La2MgO2 (space group I4/mmm) was studied in r2SCAN (remark: doubtful), where its ρλ along the c-axis equals 28.43 10⁻¹⁶ Ω m².
Within PBEsol+D3, BiSb3O8 (space group C2) (remark: doubtful: it includes the strain energy of another functional's geometry) is found to have a mixing enthalpy with respect to C2/c BiO2 and C2/c SbO2 of -105.0 meV/atom.
Within PBEsol, Cs2H2FI3 (space group Fmm2) is found to have an average volume per atom of 38 Å³/atom.
Within GLLB-SC, chalcopyrite zinc tin phosphide (space group I-42d) (ε_[110] = +1.5%, uniaxial) is found to have a calculated bandgap of 1.5 eV. In the lab, unstrained ZnSnP2 (I-42d) shows a band gap of 1.66 eV (298 K, direct).
MgAl2HfN4 (space group P2/m) was studied in PBEsol, where its direction-averaged hole mass m_h (harmonic mean) equals 0.467 m0, its Hill shear modulus equals 164.0 GPa, its modulus of elasticity (Hill average) equals 397.5 GPa, its maximum phonon frequency at Γ (simulation cell) equals 725.4 1/cm, its Poisson's ratio (Hill) equals 0.212 and its longitudinal sound velocity v_l (polycrystalline) equals 8.161 km s⁻¹.
Within r2SCAN, LaYO3 (space group C2/m) is found to have a calculated bandgap of 4.4 eV.
Within PBEsol, CaCdSi2N4 (space group I-4) is found to have a c13 of 141.0 GPa, a c33 of 152.3 GPa, a c44 of 123.5 GPa, a Poisson's ratio (Hill) of 0.301, a longitudinal sound velocity v_l (polycrystalline) of 7.467 km s⁻¹ and a transverse acoustic velocity v_T in polycrystalline form of 3.981 km s⁻¹.
Within rVV10, SnTiSSe3 (space group P3m1) is found to have a B_0 of 37 GPa.
Within LDA, Ag2ZnSiS4 (space group Pmn21) is found to have a direction-averaged hole mass m_h (harmonic mean) of 0.969 m0.
Within HSE06, Hf8Rh2AgAu (space group I4/mmm) (-1% (110) biaxial strain) is found to have a calculated bandgap of 0.0 eV.
Within PBEsol, TaTiMo4 (space group P-3m1) is found to have a B_0 of 236 GPa.
Li2ZnScInSe4S (space group Cm) was studied in r2SCAN0, where its calculated bandgap equals 3.9 eV.
Within HSE12, BaMg4Sn2Si (space group P4/mmm) is found to have a calculated bandgap of 0.0 eV.
Within PBEsol, Cs2LuAgBr6 (space group Fm-3m) is found to have a heat of formation of -1.7 eV atom⁻¹.
Ti4RuPd (space group P4/mmm) (-3% (001) biaxial strain) was studied in HSE06, where its lowest zone-center optical phonon frequency (negative if imaginary) equals 98.61 1/cm.
Cs2LiInCl6 (space group Fm-3m) was studied in PBEsol, where its average volume per atom equals 27 Å³/atom. Experiment gives Cs2LiInCl6 (R-3m) a volume of 28.02 Å³/atom (diffraction).
B3N2P (space group C222) (under an applied pressure of 6 GPa) was studied in PBEsol (remark: without LO-TO splitting), where its highest optical phonon frequency at Γ equals 1107 1/cm.
GaIn3As3Sb (space group P3m1) was studied in PBEsol (remark: without LO-TO splitting), where its highest optical phonon frequency at Γ equals 240 1/cm.
Within PBEsol, LaAu2Ge2 (space group I4/mmm) is found to have a ρ_ab (phonon-limited, 300 K) of 28.46 μΩ-cm, a ρ_c (phonon-limited, 300 K) of 18.49 μΩ-cm, an e-ph coupling constant of 0.527 and an electron MFP at 300 K of 7.709 nm.
Within r2SCAN, PdB4 (space group R-3m) is found to have an average volume per atom of 8 Å³/atom.
Y2GaSi2 (space group Immm) was studied in r2SCAN+D3(BJ)-ATM, where its average volume per atom equals 20 Å³/atom.
zincblende aluminum antimonide (+0.8% (110) biaxial strain) was studied in r2SCAN, where its ρ_calc equals 4.132 g/cm3, its mean distance to the closest neighbouring atom equals 2.683 angstrom, its shortest Sb–X distance (X in the first shell) equals 2.683 angstrom, its longest Sb–X distance (X = first-shell neighbor) equals 2.693 angstrom and its ε_zz (z normal to the (110) plane) equals -0.465 %. Experiment gives unstrained AlSb (zincblende, F-43m) a density of 4.2 g/cm³.
Within PBEsol, La3Bi6SbAs2 (space group C2/m) (-1% (010) biaxial strain) (remark: without LO-TO splitting) is found to have a highest optical phonon frequency at Γ of 134 1/cm.
Sn2CdO2Cl2 (space group C2/m) was studied in r2SCAN+rVV10, where its avg. distance from Sn to its 3 NNs equals 2.207 angstrom.
Y2IrAuC (space group P4/mmm) was studied in PBEsol, where its B_0 equals 134 GPa.
Within PET-MAD-S 1.6 (machine-learned potential), Sr2PtPd3 (space group R-3m) (+1.6% (10-10) biaxial strain) is found to have a lowest zone-center optical phonon frequency (negative if imaginary) of 78.38 1/cm.
Within PBEsol, Ba3SrBe2As4 (space group Cm) is found to have an electronic density of states near the Fermi level (within about 0.4 eV) of 0.140 states/eV per atom, a maximum phonon frequency at Γ (simulation cell) of 508.2 1/cm and a mixing enthalpy with respect to Cmc21 Sr2BeAs2 and Cmc21 Ba2BeAs2 of 7.133 meV/atom.
Cs3TeO4F (space group P-43m) was studied in PBEsol, where its heat of formation equals -1.7 eV atom⁻¹.
Within r2SCAN, VAg3Au (space group Cmcm) (remark: not the ground state; doubtful) is found to have a ρ_calc of 11.51 g/cm3, a mean distance to the closest neighbouring atom of 2.785 angstrom, a cell length a of 3.937 angstrom, a lattice parameter b of 21.27 angstrom, a c lattice constant of 3.940 angstrom and an avg. distance from Au to its 12 NNs of 2.892 angstrom.
AuGaSe2 (space group P42/m) (+2% biaxial strain in the (110) plane, other dimensions held) was studied in r2SCAN (remark: without LO-TO splitting), where its highest optical phonon frequency at Γ equals 279 1/cm.
Within PBEsol, Li2CaSiS4 (space group I-42m) is found to have a Θ_D (elastic) of 399.5 K.
Cs2LiGaCl6 (space group Fm-3m) (under an applied pressure of 1 GPa) was studied in r2SCAN, where its static ε_r equals 17.